crystal	symmetry	system	functional	remark	result	observed
Na<sub>2</sub>TiCl<sub>6</sub>	Fm-3m, #225	-	DFT-LDA	-	formation energy per atom -1.81 eV per atom	-
Sr<sub>3</sub>Ni<sub>6</sub>P<sub>2</sub>Sb<sub>4</sub>	Immm, #71	-	GGA-PBE	-	a 4.220 angstrom; unit-cell parameter b 10.65 angstrom; unit-cell edge length c 13.01 angstrom	-
W2SO9	Cmmm	-	PET-OMat-S (machine-learned potential)	-	modulus of rigidity (Hill average) 121.5 GPa; aggregate Young's modulus Y (VRH) 290.7 GPa; polycrystalline Poisson's ratio ν (Hill average) 0.196; aggregate compressional wave velocity V<sub>P</sub> 7.638 km/s; transverse acoustic velocity v<sub>T</sub> in polycrystalline form 4.695 km/s; Debye temperature Θ<sub>D</sub> from the average sound velocity 645.5 K	-
YTaCu<sub>2</sub>Si<sub>4</sub>	P4mm, #99	+1.6% biaxial strain in the (110) plane	MACE-MPA-0 (machine-learned potential)	-	strain-induced change in total energy 6.557 meV per atom; average of the two in-plane principal stresses (tension taken as positive) 4.021 GPa	-
SnSi<sub>4</sub>C<sub>3</sub>Ge<sub>2</sub>	R3m, #160	at 8 GPa	GFN1-xTB (tight binding)	-	density of states within about 0.2 eV of the Fermi energy 0.136 states/eV per atom	-
SnGeSi2O8	Immm	-	HSE06@PBE	-	calculated direct band gap 4.408 eV	-
HfTi<sub>3</sub>Si<sub>4</sub>	Pmn2<sub>1</sub>, #31	-1.5% biaxial strain in the (001) plane	PW91	doubtful: the average over energy may be far from the value at the Fermi level itself, and can even change the other way	density of states within about 0.4 eV of the Fermi energy 0.382 states/eV per atom	-
face-centered cubic Ni	-	-	r2SCAN meta-GGA	-	volume 10.5 Å^3/atom	volume 10.94 Å³/atom (293 K, diffraction)